Computed values

Within r²SCAN+rVV10, orthorhombic Cu2MgS2Se2Si in No. 31 is found to have a volume per atom of 20.0 Å^3/atom.

Within r²SCAN, RbSn3As3 in Pnma is found to have a volume per atom of 31.4 Å^3/atom.

tetragonal CaMg14O16V in No. 123 was studied in r²SCAN+U, where its volume per atom equals 9.7 Å^3/atom.

Within r²SCAN, CaNi2Ge2 in I4/mmm is found to have a volume per atom of 16.4 Å^3/atom.

tetragonal HgSb2 in No. 98 was studied in r²SCAN+rVV10, where its volume per atom equals 31.6 Å^3/atom.

Within rev-vdW-DF2, monoclinic RbSO2F (rubidium fluorosulfite) in No. 11 is found to have a volume per atom of 19.1 Å^3/atom. Experimentally, it has a volume of 19.46 Å³/atom (diffraction).

tetragonal CdMg2O4Zn in No. 121 was studied in r²SCAN, where its volume per atom equals 12.8 Å^3/atom.

Within r²SCAN+rVV10, orthorhombic CsHgPrTe3 in No. 63 is found to have a volume per atom of 38.3 Å^3/atom.

Within r²SCAN, Co5GaB2 in Immm is found to have a volume per atom of 9.9 Å^3/atom.

Within r²SCAN, hexagonal Al6Sr5 in No. 187 is found to have a volume per atom of 28.9 Å^3/atom.

Within r²SCAN+rVV10, monoclinic Sb4Sc5Te in No. 12 is found to have a volume per atom of 25.1 Å^3/atom.

monoclinic Sc5Se5Si in No. 8 was studied in r²SCAN, where its volume per atom equals 22.1 Å^3/atom.